DFT results

* Y2Fe (space group I4/mcm): DFT-PBE volume 24.0 Å³/atom
* MnZrF6 (space group P4_2/m): r2SCAN+U volume 11.8 Å³/atom
* GeNBr (space group Pca2_1): hybrid DFT (HSE06) volume 22.7 Å³/atom
* CaTh2Br6 (space group C2/m): r2SCAN+rVV10 volume 31.0 Å³/atom
* RbNaTe (space group P63/mmc): r2SCAN+rVV10 volume 36.2 Å³/atom
* CoTeBr (space group C2/m): r2SCAN+rVV10 volume 23.2 Å³/atom
* Li2MgTiO4 (space group P2_1/c): DFT (r2SCAN) volume 11.5 Å³/atom
* KLiWO4 (space group P63): r2SCAN+rVV10 volume 16.9 Å³/atom
* La2GaI2 (space group P-3m1): r2SCAN+rVV10 volume 37.0 Å³/atom
* Mg2MnGa3 (space group Cmcm): DFT (r2SCAN) volume 16.9 Å³/atom
* Hf3Ni3Bi4 (space group I-43d): DFT (r2SCAN) volume 19.9 Å³/atom
* A15 Ti3Hg (space group Pm-3n): DFT (r2SCAN) volume 17.3 Å³/atom [lab value: volume = 17.44 Å³/atom (diffraction)]
* TlCuAu4S3 (space group Ibam): r2SCAN+rVV10 volume 20.9 Å³/atom
* Na2AuAs (space group Cmcm): HSEsol volume 22.2 Å³/atom
* RbAg2Cl3 (space group Cmc2_1): hybrid DFT (HSE06) volume 32.8 Å³/atom
* InHfF7 (space group Amm2): hybrid DFT (HSE06) volume 16.3 Å³/atom